Relaxed structures from a DFT study of Sc on Cu's site in Cu2O (Pn-3m)

They can include metastable forms and reference structures, such as a clean host or a free molecule. Learned potentials proposed many of the starting structures, and made any amorphous part.

A periodic cell (Cu35O18Sc, charge +2), relaxed in r2SCAN:
54
Lattice="0 -4.2466 -8.4931 -8.4931 0 4.2466 -4.2466 8.4931 0" pbc="T T T"
Sc -4.235 3.381 -7.64
O -3.286 1.476 -7.481
Cu -2.184 0.243 -6.502
Cu -6.578 4.35 -6.368
Cu -4.356 -2.09 -6.344
Cu -6.349 -0.024 -6.288
Cu -4.232 1.427 -5.665
O -5.189 3.237 -5.733
O -1.161 -0.961 -5.497
O -9.442 3.294 -5.401
O -5.385 -1.128 -5.146
Cu -6.281 2.254 -4.491
Cu -4.257 4.204 -4.397
Cu -2.115 -2.069 -4.349
Cu -8.439 0.132 -4.27
Cu -10.351 2.114 -4.3
Cu -8.378 4.311 -4.276
Cu -6.503 -2.214 -4.163
Cu -2.16 2.022 -4.214
Cu -4.271 -0.185 -3.995
O -7.29 1.224 -3.297
O -7.328 5.361 -3.173
O -7.527 -3.364 -3.148
O -3.169 0.978 -3.051
Cu -8.551 -2.108 -2.21
Cu -6.377 0.059 -2.168
Cu -8.438 2.156 -2.179
Cu -6.292 4.278 -2.091
Cu -8.495 6.331 -2.104
Cu -4.268 6.383 -2.111
Cu -2.019 -0.023 -2.012
Cu -4.223 2.116 -2.028
Cu -10.457 4.37 -2.033
O -5.399 -1.111 -1.101
O -9.565 3.087 -1.038
O -5.27 3.218 -0.979
O -5.203 7.451 -0.896
Cu -6.508 6.296 -0.174
Cu -8.575 0.014 -0.091
Cu -4.354 0.006 -0.041
Cu -6.399 2.131 0.018
Cu -2.202 2.255 -0.008
Cu -8.488 4.149 0.03
Cu -4.241 4.396 0.036
Cu -10.717 6.316 -0.034
O -7.521 1.051 1.033
O -3.324 1.171 0.984
O -11.781 5.25 1.043
O -7.401 5.241 1.058
Cu -6.359 0.022 2.032
Cu -8.53 2.179 2.102
Cu -10.651 4.276 2.144
Cu -8.425 6.409 2.057
O -9.532 3.262 3.218

A periodic cell (Cu35O18Sc), relaxed in r2SCAN with forces of up to 0.10 eV/Å left:
54
Lattice="0 -4.2466 -8.4931 -8.4931 0 4.2466 -4.2466 8.4931 0" pbc="T T T"
Sc -5.054 4.235 -7.646
O -3.088 0.697 -7.383
Cu -3.986 -2.247 -6.428
Cu -1.966 -0.217 -6.259
Cu -4.156 1.795 -6.34
O -5.235 3.231 -5.801
Cu -7.084 4.209 -5.686
O -5.224 -1.207 -5.42
O -9.75 3.103 -5.222
O -0.933 -1.174 -5.084
Cu -6.274 2.139 -4.537
Cu -4.373 4.284 -4.482
Cu -6.426 -2.167 -4.362
Cu -4.22 -0.082 -4.333
Cu -8.319 0.132 -4.255
Cu -2.209 -2.214 -4.183
Cu -10.717 1.944 -4.192
Cu -8.792 4.241 -4.052
O -7.591 -3.19 -3.321
O -3.111 0.961 -3.262
O -7.227 1.193 -3.196
O -7.655 5.372 -3.056
Cu -4.184 2.09 -2.27
Cu -8.397 2.202 -2.16
Cu -10.719 4.248 -2.233
Cu -2.021 0.028 -2.084
Cu -6.475 4.303 -2.108
Cu -8.218 -1.934 -2.049
Cu -6.311 0.076 -2.041
Cu -4.3 6.381 -2.032
Cu -4.333 -2.03 -1.919
O -5.286 3.165 -1.26
O -9.594 3.222 -1.155
O -5.261 7.484 -0.888
O -5.344 -0.942 -0.828
Cu -2.047 2.333 -0.193
Cu -6.47 6.202 -0.174
Cu -10.573 2.065 -0.089
Cu -6.289 2.161 -0.072
Cu -4.181 4.041 -0.069
Cu -8.542 4.249 -0.002
Cu -8.423 0.031 0.132
Cu -4.049 0.002 0.14
Cu -10.741 6.412 0.082
O -2.657 1.002 0.968
O -11.903 5.287 1.005
O -7.343 1.186 1.089
O -7.47 5.285 1.111
Cu -8.414 2.345 2.044
Cu -10.688 4.349 2.027
Cu -6.383 0.018 2.143
Cu -6.318 4.196 2.101
Cu -8.51 6.391 2.218
O -9.453 3.467 3.078

A periodic cell (Cu35O18Sc, charge +1, atomic moments summing to 0.9 μB), relaxed in r2SCAN:
54
Lattice="0 -4.2466 -8.4931 -8.4931 0 4.2466 -4.2466 8.4931 0" pbc="T T T"
Sc -5.058 4.246 -7.643
O -3.101 0.751 -7.41
Cu -3.984 -2.235 -6.426
Cu -1.994 -0.174 -6.281
Cu -4.175 1.798 -6.331
O -5.235 3.247 -5.785
Cu -7.056 4.204 -5.665
O -5.216 -1.214 -5.409
O -9.709 3.117 -5.247
O -0.963 -1.147 -5.11
Cu -6.226 2.123 -4.522
Cu -4.349 4.273 -4.462
Cu -6.421 -2.179 -4.354
Cu -4.211 -0.079 -4.329
Cu -8.34 0.121 -4.269
Cu -2.196 -2.196 -4.176
Cu -10.67 1.963 -4.198
Cu -8.775 4.254 -4.076
O -7.586 -3.187 -3.293
O -3.11 0.966 -3.246
O -7.232 1.183 -3.225
O -7.633 5.364 -3.079
Cu -4.187 2.093 -2.253
Cu -8.406 2.19 -2.181
Cu -10.692 4.278 -2.208
Cu -2.033 -0.006 -2.086
Cu -6.307 0.084 -2.057
Cu -6.463 4.297 -2.12
Cu -8.253 -1.952 -2.033
Cu -4.334 -2.032 -1.955
Cu -4.317 6.387 -2.049
O -9.587 3.211 -1.157
O -5.294 3.166 -1.245
O -5.337 -0.945 -0.855
O -5.264 7.475 -0.876
Cu -10.58 2.068 -0.086
Cu -6.299 2.155 -0.071
Cu -2.078 2.333 -0.138
Cu -4.197 4.071 -0.076
Cu -6.463 6.205 -0.147
Cu -8.549 4.248 -0.005
Cu -8.432 0.029 0.124
Cu -4.061 0.005 0.125
Cu -10.73 6.418 0.072
O -2.691 0.981 1.005
O -11.885 5.3 1.007
O -7.352 1.179 1.087
O -7.462 5.267 1.111
Cu -10.689 4.333 2.029
Cu -6.375 0.025 2.136
Cu -8.432 2.314 2.056
Cu -6.312 4.173 2.099
Cu -8.505 6.382 2.193
O -9.482 3.425 3.094

A periodic cell (Cu35O18Sc, charge +1, atomic moments summing to 0.9 μB), relaxed in r2SCAN with forces of up to 0.14 eV/Å left:
54
Lattice="0 -4.2466 -8.4931 -8.4931 0 4.2466 -4.2466 8.4931 0" pbc="T T T"
Sc -4.228 3.364 -7.627
O -3.243 1.501 -7.527
Cu -2.149 0.255 -6.527
Cu -6.549 4.408 -6.358
Cu -4.364 -2.082 -6.324
Cu -6.331 -0.04 -6.285
Cu -4.22 1.357 -5.711
O -5.186 3.248 -5.749
O -1.176 -0.97 -5.484
O -9.374 3.312 -5.438
O -5.391 -1.147 -5.105
Cu -6.223 2.224 -4.48
Cu -4.248 4.19 -4.398
Cu -2.129 -2.07 -4.326
Cu -8.441 0.136 -4.263
Cu -10.312 2.144 -4.337
Cu -8.353 4.329 -4.273
Cu -6.515 -2.233 -4.157
Cu -2.169 2.026 -4.213
Cu -4.293 -0.177 -3.938
O -7.291 1.229 -3.29
O -7.554 -3.364 -3.15
O -7.343 5.377 -3.131
O -3.159 0.987 -3.014
Cu -8.604 -2.132 -2.21
Cu -8.457 2.16 -2.193
Cu -6.392 0.072 -2.145
Cu -6.305 4.284 -2.058
Cu -8.516 6.347 -2.065
Cu -4.266 6.386 -2.115
Cu -2.018 0.005 -1.962
Cu -4.227 2.116 -2.003
Cu -10.457 4.404 -2.033
O -5.419 -1.093 -1.069
O -9.579 3.094 -1.049
O -5.281 3.215 -0.954
O -5.192 7.451 -0.889
Cu -6.505 6.289 -0.184
Cu -8.587 -0.001 -0.079
Cu -4.351 0.019 -0.029
Cu -6.416 2.116 0.027
Cu -2.201 2.268 -0.005
Cu -8.507 4.142 0.029
Cu -10.733 6.323 -0.014
Cu -4.26 4.399 0.075
O -7.532 1.031 1.047
O -3.332 1.197 0.991
O -7.389 5.207 1.038
O -11.79 5.241 1.053
Cu -6.339 0.024 2.033
Cu -8.384 6.396 2.027
Cu -8.523 2.172 2.116
Cu -10.648 4.273 2.143
O -9.526 3.267 3.218

A periodic cell (Cu79O40Sc, charge +2), relaxed in r2SCAN:
120
Lattice="4.2466 8.4931 8.4931 8.4931 -4.2466 8.4931 4.2466 8.4931 -8.4931" pbc="T T T"
Cu 4.255 8.412 -4.437
Cu 6.334 10.539 -4.252
Cu 6.344 6.288 -4.201
O 5.247 9.428 -3.249
O 5.332 5.222 -3.07
Cu 6.449 4.157 -2.067
Cu 4.266 6.332 -2.051
Cu 8.496 6.297 -2.129
Cu 6.34 8.43 -2.144
Cu 8.508 10.669 -2.07
Cu 6.415 12.722 -2.071
O 7.449 7.409 -1.081
O 3.088 3.148 -1.044
O 7.508 11.742 -0.945
Cu 2.027 2.02 -0.031
Cu 4.174 4.202 0.015
Cu 8.483 4.237 -0.01
Cu 6.364 6.35 -0.023
Cu 10.523 6.47 -0.013
Cu 8.47 8.533 -0.027
Cu 6.404 10.649 0.054
Cu 8.52 12.917 0.065
Sc 8.508 16.107 0.849
O 1.018 0.85 0.996
O 5.282 5.278 1.023
O 9.436 5.415 1.037
O 9.523 9.644 1.014
O 9.472 14.232 1.024
O 5.285 9.592 1.069
O 5.341 1.053 1.16
Cu 12.761 6.331 1.988
Cu 10.577 12.983 1.988
Cu 8.521 2.112 2.129
Cu 6.345 4.236 2.105
Cu 4.235 6.345 2.105
Cu 8.397 6.468 2.131
Cu 10.602 8.563 2.056
Cu 2.314 0.161 2.185
Cu 4.221 2.102 2.18
Cu 10.402 4.332 2.179
Cu 6.326 8.536 2.163
Cu 8.465 10.618 2.154
Cu 6.415 12.711 2.222
O 11.805 3.198 2.739
Cu 8.53 14.129 2.849
O 11.705 7.442 3.028
O 11.556 11.801 3.053
O 3.168 -1.121 3.233
O 3.141 3.168 3.223
O 7.428 3.184 3.164
O 7.383 7.501 3.264
O 7.413 11.593 3.317
Cu 10.692 2.235 3.983
Cu 10.675 6.374 4.117
Cu 8.555 4.234 4.171
Cu 12.746 8.444 4.174
Cu 10.603 10.674 4.179
Cu 12.706 12.715 4.187
Cu 4.234 -0.04 4.29
Cu 8.573 0.06 4.285
Cu 6.368 2.144 4.256
Cu 4.209 4.243 4.284
Cu 6.317 6.405 4.293
Cu 8.514 8.545 4.284
Cu 6.286 10.567 4.355
Cu 8.493 12.516 4.514
O 9.713 1.205 5.2
O 9.659 5.285 5.2
O 5.267 1.104 5.306
O 13.835 9.446 5.275
O 9.609 9.611 5.325
O 13.801 13.684 5.318
O 5.247 5.34 5.353
O 5.231 9.489 5.417
Cu 10.63 0.064 6.349
Cu 8.585 2.193 6.29
Cu 10.677 4.232 6.315
Cu 12.74 6.302 6.319
Cu 8.638 6.382 6.267
Cu 10.682 8.507 6.343
Cu 8.454 -2.081 6.391
Cu 6.348 0.052 6.359
Cu 6.37 4.292 6.375
Cu 4.21 6.456 6.406
Cu 6.435 8.473 6.368
Cu 12.808 10.507 6.369
Cu 8.48 10.601 6.418
Cu 14.903 12.721 6.454
O 7.403 -1.004 7.438
O 7.477 3.205 7.376
O 11.675 3.18 7.443
O 11.739 7.418 7.394
O 7.616 7.46 7.353
O 11.756 11.555 7.454
O 15.983 11.752 7.617
Cu 14.709 10.541 8.313
Cu 6.365 2.196 8.449
Cu 6.668 6.287 8.421
Cu 8.49 0.027 8.506
Cu 10.6 2.123 8.507
Cu 8.495 4.285 8.473
Cu 12.737 4.259 8.498
Cu 10.671 6.373 8.475
Cu 12.778 8.439 8.528
Cu 8.589 8.519 8.502
Cu 10.66 10.554 8.545
O 9.578 5.332 9.539
O 9.53 1.085 9.593
O 13.85 9.503 9.6
Cu 10.586 -0.002 10.641
Cu 8.417 2.185 10.578
Cu 10.606 4.237 10.615
Cu 8.508 6.359 10.633
Cu 12.733 6.381 10.679
Cu 10.655 8.472 10.709
O 11.664 3.157 11.671
O 11.712 7.432 11.804
Cu 10.622 2.066 12.724
Cu 12.682 4.204 12.796
Cu 10.623 6.324 12.807

A periodic cell (Cu79O40Sc), relaxed in r2SCAN:
120
Lattice="4.2466 8.4931 8.4931 8.4931 -4.2466 8.4931 4.2466 8.4931 -8.4931" pbc="T T T"
Cu 6.318 6.287 -4.346
Cu 6.222 10.544 -4.254
O 5.331 5.202 -3.231
O 5.114 9.459 -3.242
Cu 4.279 6.324 -2.215
Cu 8.56 6.369 -2.152
Cu 6.266 8.454 -2.196
Cu 8.299 10.567 -2.181
Cu 6.389 4.235 -2.066
O 7.416 7.43 -1.164
O 3.101 3.188 -1.074
O 7.266 11.637 -1.104
O 7.459 3.276 -0.907
Cu 1.974 2.111 -0.076
Cu 4.222 4.239 -0.051
Cu 6.388 6.354 -0.075
Cu 10.577 6.612 -0.147
Cu 8.465 12.559 -0.06
Cu 8.521 8.4 -0.048
Cu 4.253 8.48 -0.036
Cu 6.265 10.561 0.005
Cu 6.326 2.192 0.064
Cu 8.682 4.238 0.106
Sc 11.888 4.225 0.84
O 0.86 1.029 0.937
O 5.23 1.073 1.036
O 10.04 5.212 0.989
O 5.321 5.299 0.99
O 9.603 9.444 1.023
O 9.646 13.445 1.035
O 5.267 9.497 1.126
Cu 2.021 -0.015 1.969
Cu 8.766 6.278 2.01
Cu 6.271 4.221 2.144
Cu 4.282 6.351 2.097
Cu 6.399 8.392 2.084
Cu 8.504 10.501 2.063
Cu 8.591 14.528 2.11
Cu 4.181 2.108 2.15
Cu 8.423 2.189 2.225
Cu 2.117 4.23 2.152
Cu 12.933 6.56 2.16
Cu 10.63 8.407 2.15
Cu 10.723 12.508 2.188
O 11.761 3.217 2.672
Cu 9.9 4.228 2.857
O 3.061 -1.118 3.036
O 7.495 7.236 3.019
O 7.45 11.65 3.049
O 3.108 3.132 3.253
O 7.256 3.182 3.304
O 11.654 7.353 3.267
O 11.755 11.547 3.361
Cu 10.726 2.16 3.939
Cu 12.612 4.221 4.035
Cu 4.097 -0.085 4.147
Cu 8.419 8.386 4.138
Cu 6.382 10.624 4.143
Cu 8.559 0.098 4.206
Cu 6.348 6.324 4.171
Cu 4.256 8.505 4.225
Cu 8.504 12.684 4.154
Cu 6.153 2.086 4.257
Cu 4.168 4.238 4.295
Cu 10.508 6.29 4.297
Cu 12.651 8.498 4.313
Cu 10.574 10.508 4.32
Cu 12.822 12.694 4.331
Cu 8.202 4.278 4.497
O 9.693 1.201 5.181
O 5.293 9.631 5.247
O 5.09 0.979 5.266
O 5.243 5.351 5.311
O 9.388 9.472 5.281
O 13.703 9.631 5.326
O 13.916 13.789 5.326
O 9.383 5.363 5.475
Cu 8.526 -1.948 6.258
Cu 6.313 0.073 6.285
Cu 10.63 0.074 6.311
Cu 8.572 2.177 6.294
Cu 6.288 8.546 6.345
Cu 8.368 10.576 6.349
Cu 6.294 4.242 6.376
Cu 10.558 4.271 6.395
Cu 12.623 6.328 6.353
Cu 4.257 6.419 6.45
Cu 10.491 8.468 6.37
Cu 14.741 8.528 6.367
Cu 14.99 12.747 6.418
Cu 8.321 6.439 6.503
Cu 12.704 10.678 6.473
O 7.501 -0.855 7.33
O 11.735 3.19 7.316
O 7.416 3.149 7.376
O 11.614 7.452 7.424
O 7.196 7.476 7.529
O 15.989 11.703 7.604
Cu 14.757 10.429 8.292
Cu 8.59 0.119 8.449
Cu 10.697 2.14 8.423
Cu 6.398 2.05 8.452
Cu 8.482 4.19 8.478
Cu 6.322 6.194 8.525
Cu 10.579 6.362 8.497
Cu 8.349 8.531 8.507
Cu 12.639 8.511 8.535
O 9.656 1.126 9.56
O 9.565 5.24 9.555
O 13.696 9.598 9.584
Cu 10.639 4.208 10.639
Cu 8.468 6.307 10.577
Cu 12.722 6.395 10.634
Cu 10.568 8.518 10.594
Cu 14.82 8.498 10.559
Cu 8.575 2.103 10.688
O 11.712 3.136 11.693
O 11.688 7.521 11.675
Cu 10.663 6.399 12.72
Cu 10.599 2.126 12.758

A periodic cell (Cu79O40Sc, charge +1, atomic moments summing to 0.9 μB), relaxed in r2SCAN:
120
Lattice="4.2466 8.4931 8.4931 8.4931 -4.2466 8.4931 4.2466 8.4931 -8.4931" pbc="T T T"
Cu 6.313 6.321 -4.333
Cu 6.238 10.561 -4.266
O 5.33 5.241 -3.208
O 5.133 9.481 -3.249
Cu 4.263 6.356 -2.202
Cu 6.277 8.474 -2.193
Cu 8.355 10.572 -2.18
Cu 6.39 4.261 -2.056
Cu 8.556 6.376 -2.129
O 7.413 7.444 -1.151
O 3.103 3.196 -1.051
O 7.29 11.634 -1.121
O 7.449 3.289 -0.896
Cu 6.388 6.369 -0.061
Cu 10.6 6.609 -0.092
Cu 8.535 8.422 -0.064
Cu 8.463 12.577 -0.063
Cu 1.99 2.109 -0.048
Cu 4.233 4.23 -0.023
Cu 4.27 8.49 -0.025
Cu 6.283 10.566 -0.005
Cu 6.339 2.172 0.068
Cu 8.681 4.248 0.1
Sc 11.892 4.223 0.859
O 0.854 1.044 0.963
O 10.028 5.197 1.015
O 5.327 5.305 1.003
O 9.614 9.464 1.011
O 9.63 13.485 1.034
O 5.267 1.055 1.072
O 5.308 9.492 1.128
Cu 2.049 0.026 1.984
Cu 8.759 6.255 2.029
Cu 4.183 2.095 2.146
Cu 6.295 4.224 2.134
Cu 4.296 6.355 2.12
Cu 6.435 8.379 2.087
Cu 10.641 8.435 2.146
Cu 8.514 10.507 2.067
Cu 6.367 12.727 2.096
Cu 8.577 14.533 2.14
Cu 8.442 2.168 2.218
Cu 12.893 6.559 2.174
Cu 10.701 12.54 2.19
O 11.748 3.226 2.707
Cu 9.923 4.213 2.876
O 7.526 7.236 3.048
O 3.07 -1.092 3.054
O 7.477 11.635 3.093
O 3.121 3.144 3.237
O 7.292 3.184 3.279
O 11.65 7.389 3.283
O 11.735 11.587 3.373
Cu 10.753 2.145 3.977
Cu 12.631 4.222 4.05
Cu 4.116 -0.065 4.166
Cu 8.568 0.08 4.237
Cu 6.354 6.331 4.177
Cu 8.446 8.386 4.175
Cu 4.257 8.5 4.247
Cu 6.395 10.617 4.181
Cu 8.521 12.7 4.181
Cu 6.209 2.076 4.254
Cu 4.164 4.266 4.277
Cu 10.519 6.311 4.309
Cu 12.651 8.526 4.336
Cu 10.576 10.532 4.342
Cu 12.819 12.706 4.356
Cu 8.216 4.287 4.474
O 9.691 1.202 5.203
O 5.151 0.977 5.273
O 5.239 5.365 5.309
O 9.406 9.488 5.311
O 5.302 9.616 5.271
O 13.712 9.651 5.35
O 13.916 13.801 5.353
O 9.394 5.358 5.457
Cu 8.534 -1.964 6.281
Cu 6.361 0.057 6.305
Cu 10.637 0.083 6.332
Cu 8.563 2.185 6.305
Cu 12.64 6.346 6.349
Cu 6.293 4.268 6.379
Cu 10.558 4.279 6.4
Cu 4.252 6.435 6.445
Cu 6.301 8.54 6.373
Cu 10.52 8.492 6.396
Cu 14.756 8.539 6.375
Cu 8.38 10.592 6.374
Cu 14.99 12.738 6.423
Cu 8.333 6.434 6.497
Cu 12.715 10.705 6.493
O 11.725 3.211 7.343
O 7.523 -0.879 7.373
O 7.419 3.18 7.381
O 11.636 7.457 7.437
O 7.237 7.479 7.542
O 15.991 11.708 7.62
Cu 14.777 10.423 8.311
Cu 6.409 2.067 8.444
Cu 8.577 0.134 8.49
Cu 10.685 2.172 8.462
Cu 8.489 4.212 8.491
Cu 6.344 6.211 8.536
Cu 10.603 6.367 8.51
Cu 8.384 8.519 8.544
Cu 12.67 8.504 8.549
O 9.642 1.151 9.591
O 9.572 5.26 9.567
O 13.736 9.577 9.61
Cu 10.609 -0.004 10.647
Cu 10.647 4.223 10.646
Cu 8.465 6.328 10.579
Cu 12.759 6.375 10.644
Cu 10.6 8.489 10.62
Cu 8.557 2.119 10.724
O 11.715 3.145 11.699
O 11.722 7.491 11.692
Cu 10.687 6.384 12.743
Cu 10.608 2.15 12.785

A periodic cell (Cu35O18Sc), relaxed in r2SCAN with forces of up to 0.13 eV/Å left:
54
Lattice="0 -4.2466 -8.4931 -8.4931 0 4.2466 -4.2466 8.4931 0" pbc="T T T"
O -3.142 1.091 -7.4
Cu -4.236 -2.164 -6.383
Cu -2.141 -0.031 -6.351
Cu -6.389 4.178 -6.35
Cu -6.321 -0.029 -6.349
Cu -4.267 2.102 -6.308
O -9.572 3.191 -5.368
O -5.258 -1.088 -5.302
O -1.137 -1.119 -5.264
O -5.308 3.19 -5.22
Cu -6.425 -2.165 -4.361
Cu -10.416 1.968 -4.252
Cu -2.176 -2.163 -4.177
Cu -8.53 -0.027 -4.248
Cu -4.25 0.019 -4.246
Cu -6.371 2.121 -4.189
Cu -8.533 4.229 -4.246
Cu -4.214 4.239 -4.191
O -7.451 -3.134 -3.157
O -7.47 1.041 -3.198
O -3.202 1.113 -3.211
O -7.495 5.27 -3.133
Cu -4.331 6.315 -2.229
Cu -8.564 -2.145 -2.096
Cu -4.308 -2.133 -2.116
Cu -6.395 0.008 -2.147
Cu -2.141 0.068 -2.139
Cu -8.502 2.11 -2.123
Cu -4.242 2.17 -2.134
Cu -10.629 4.278 -2.093
Cu -6.378 4.253 -2.094
O -5.343 -1.044 -1.085
O -9.539 3.201 -1.075
O -5.26 3.24 -1.055
O -5.42 7.357 -1.148
Cu -8.551 0.008 -0.051
Cu -6.357 2.153 -0.071
Cu -4.289 -0.006 0
Cu -2.173 2.096 -0.008
Cu -10.601 2.151 -0.007
Cu -8.472 4.231 0.005
Cu -4.194 4.253 0.042
Cu -10.605 6.356 -0.021
Cu -6.31 6.375 0.156
O -7.438 1.079 0.933
O -3.194 1.003 1.066
O -7.419 5.248 1.11
O -11.613 5.3 1.082
Cu -6.321 0.049 2.007
Cu -8.485 2.101 2.067
Cu -10.556 4.222 2.134
Cu -8.483 6.342 2.126
O -9.544 3.112 3.191
Sc -12.478 8.202 4.183

A periodic cell (Cu35O18Sc), relaxed in r2SCAN with forces of up to 0.12 eV/Å left:
54
Lattice="0 -4.2466 -8.4931 -8.4931 0 4.2466 -4.2466 8.4931 0" pbc="T T T"
Sc -0.008 -4.242 -8.48
O -3.173 1.058 -7.431
Cu -4.253 -2.12 -6.408
Cu -2.144 -0.008 -6.363
Cu -4.244 2.086 -6.325
Cu -6.399 4.23 -6.335
O -1.1 -1.06 -5.289
O -5.273 -1.032 -5.341
O -9.527 3.211 -5.308
O -5.298 3.185 -5.274
Cu -6.35 -2.109 -4.31
Cu -8.51 0.014 -4.262
Cu -4.249 0.028 -4.251
Cu -2.142 -2.107 -4.216
Cu -10.568 2.116 -4.235
Cu -6.358 2.129 -4.225
Cu -2.122 2.12 -4.247
Cu -4.213 4.228 -4.228
Cu -8.458 4.25 -4.24
O -7.425 1.042 -3.205
O -3.22 1.106 -3.184
O -7.42 5.309 -3.159
O -7.325 -3.089 -3.092
Cu -6.362 -0.005 -2.151
Cu -4.187 6.375 -2.155
Cu -8.53 -2.122 -2.089
Cu -2.152 0.045 -2.132
Cu -8.457 2.08 -2.113
Cu -4.278 2.167 -2.131
Cu -10.586 4.19 -2.118
Cu -6.371 4.251 -2.099
Cu -8.489 6.368 -2.127
O -5.394 7.342 -1.159
O -5.31 -1.064 -1.094
O -9.517 3.137 -1.058
O -5.311 3.206 -1.043
Cu -8.522 0.019 -0.019
Cu -4.278 -0.004 -0.008
Cu -6.377 2.12 -0.024
Cu -2.17 2.135 -0.015
Cu -8.485 4.223 -0.001
Cu -4.219 4.232 0.011
Cu -10.59 6.357 -0.033
Cu -6.377 6.366 0.057
O -7.433 1.058 1.024
O -11.63 5.306 1.039
O -3.207 1.037 1.059
O -7.461 5.29 1.082
Cu -6.333 0.022 2.089
Cu -8.482 2.157 2.075
Cu -6.371 4.248 2.119
Cu -10.585 4.254 2.113
Cu -8.482 6.372 2.153
O -9.556 3.184 3.18

A periodic cell (Cu35O18Sc), relaxed in r2SCAN with forces of up to 0.18 eV/Å left:
54
Lattice="0 -4.2466 -8.4931 -8.4931 0 4.2466 -4.2466 8.4931 0" pbc="T T T"
O -3.129 1.063 -7.481
Cu -4.199 -2.167 -6.412
Cu -6.307 -0.141 -6.355
Cu -2.105 0.001 -6.4
Cu -4.228 2.027 -6.355
Cu -6.473 4.172 -6.361
O -5.315 3.126 -5.357
O -9.419 3.193 -5.394
O -5.257 -1.19 -5.282
O -1.127 -1.027 -5.236
Cu -10.739 2.229 -4.424
Cu -6.419 -2.198 -4.279
Cu -8.495 -0.026 -4.286
Cu -4.261 -0.03 -4.273
Cu -6.373 2.08 -4.274
Cu -8.373 4.216 -4.311
Cu -4.266 4.183 -4.276
Cu -2.189 -2.107 -4.209
O -3.253 1.142 -3.29
O -7.435 1.016 -3.213
O -7.518 -3.123 -3.133
O -7.468 5.312 -3.142
Cu -2.323 -0.001 -2.198
Cu -8.464 2.106 -2.169
Cu -4.292 2.173 -2.189
Cu -8.599 -2.095 -2.067
Cu -6.413 -0.02 -2.107
Cu -6.409 4.234 -2.105
Cu -10.669 4.268 -2.143
Cu -8.566 6.348 -2.102
Cu -4.201 6.432 -2.08
O -9.555 3.185 -1.166
O -5.601 7.314 -1.184
O -5.301 3.208 -1.071
O -5.389 -1.099 -1.039
Cu -4.28 -0.006 -0.059
Cu -10.632 2.151 -0.093
Cu -2.176 2.183 -0.06
Cu -8.503 0.033 0.011
Cu -6.329 2.097 -0.036
Cu -8.507 4.167 -0.024
Cu -4.198 4.226 -0.017
Cu -10.701 6.306 -0.023
Cu -6.524 6.265 0.005
Sc -4.428 8.374 0.032
O -3.177 1.036 0.982
O -7.385 1.065 1.032
O -7.431 5.12 1.114
O -11.756 5.269 1.052
Cu -8.472 2.146 2.049
Cu -10.635 4.238 2.073
Cu -8.4 6.302 2.126
Cu -6.696 -0.149 2.338
O -9.552 3.188 3.119

A periodic cell (Cu35O18Sc, charge +1, atomic moments summing to 0.8 μB), relaxed in r2SCAN with forces of up to 0.11 eV/Å left:
54
Lattice="0 -4.2466 -8.4931 -8.4931 0 4.2466 -4.2466 8.4931 0" pbc="T T T"
Sc -4.278 4.248 -8.455
O -3.2 1.082 -7.466
Cu -4.237 -2.128 -6.426
Cu -2.153 0.03 -6.391
Cu -4.249 2.116 -6.358
Cu -6.395 4.25 -6.35
O -5.261 -1.039 -5.363
O -1.107 -1.042 -5.334
O -9.533 3.232 -5.277
O -5.277 3.226 -5.307
Cu -6.292 -2.081 -4.261
Cu -4.239 0.031 -4.278
Cu -2.12 -2.095 -4.233
Cu -8.479 0.021 -4.247
Cu -10.582 2.137 -4.236
Cu -2.122 2.122 -4.247
Cu -6.33 2.163 -4.249
Cu -4.191 4.242 -4.23
Cu -8.448 4.271 -4.218
O -7.401 1.086 -3.219
O -3.218 1.101 -3.192
O -7.382 5.32 -3.157
O -7.315 -3.089 -3.111
Cu -6.373 -0.003 -2.165
Cu -2.188 -0.021 -2.166
Cu -4.248 6.327 -2.16
Cu -8.463 -2.069 -2.093
Cu -8.447 2.104 -2.119
Cu -4.285 2.143 -2.126
Cu -6.351 4.246 -2.089
Cu -10.539 4.263 -2.091
Cu -8.484 6.364 -2.132
O -5.338 -1.082 -1.106
O -9.517 3.144 -1.054
O -5.401 7.34 -1.149
O -5.33 3.161 -1.026
Cu -8.534 0.005 -0.022
Cu -4.282 -0.028 -0.039
Cu -6.404 2.087 0.003
Cu -2.162 2.119 -0.005
Cu -8.494 4.222 0.022
Cu -4.25 4.225 -0.001
Cu -10.606 6.344 -0.022
Cu -6.438 6.332 -0.005
O -3.209 1.016 1.031
O -7.457 1.023 1.059
O -11.615 5.288 1.081
O -7.476 5.301 1.104
Cu -6.359 0.002 2.123
Cu -8.487 2.12 2.116
Cu -10.571 4.215 2.141
Cu -6.374 4.25 2.12
Cu -8.502 6.384 2.173
O -9.532 3.16 3.223

A periodic cell (Cu35O18Sc, charge +2), relaxed in r2SCAN:
54
Lattice="0 -4.2466 -8.4931 -8.4931 0 4.2466 -4.2466 8.4931 0" pbc="T T T"
Sc -5.085 4.272 -7.642
O -3.11 0.887 -7.456
Cu -4.035 -2.22 -6.47
Cu -2.036 -0.122 -6.359
Cu -4.198 1.854 -6.316
O -5.255 3.302 -5.743
Cu -7.052 4.248 -5.667
O -5.227 -1.22 -5.406
O -9.619 3.192 -5.284
O -1.024 -1.12 -5.192
Cu -6.218 2.171 -4.504
Cu -4.324 4.294 -4.427
Cu -6.427 -2.184 -4.342
Cu -4.221 -0.071 -4.344
Cu -8.378 0.131 -4.295
Cu -2.176 -2.177 -4.189
Cu -10.597 2.043 -4.229
Cu -8.721 4.269 -4.055
O -7.588 -3.193 -3.279
O -3.13 0.968 -3.255
O -7.25 1.197 -3.268
O -7.533 5.322 -3.079
Cu -4.185 2.07 -2.218
Cu -8.421 2.188 -2.199
Cu -10.668 4.292 -2.205
Cu -8.278 -1.928 -2.068
Cu -2.055 -0.018 -2.102
Cu -6.325 0.08 -2.107
Cu -6.398 4.248 -2.086
Cu -4.304 -2.075 -2.011
Cu -4.31 6.416 -2.048
O -5.272 3.117 -1.163
O -9.584 3.208 -1.155
O -5.332 -0.973 -0.944
O -5.273 7.49 -0.872
Cu -10.611 2.089 -0.088
Cu -2.151 2.337 -0.1
Cu -4.204 4.131 -0.057
Cu -6.423 6.196 -0.127
Cu -4.092 0.006 0.047
Cu -6.333 2.099 -0.048
Cu -8.557 4.245 0.004
Cu -10.727 6.443 0.037
Cu -8.478 0.012 0.081
O -2.766 0.952 1.012
O -11.857 5.338 1.014
O -7.422 1.141 1.085
O -7.452 5.264 1.103
Cu -10.687 4.333 2.03
Cu -6.369 0.043 2.111
Cu -8.495 2.267 2.07
Cu -6.319 4.164 2.098
Cu -8.482 6.388 2.175
O -9.529 3.387 3.117
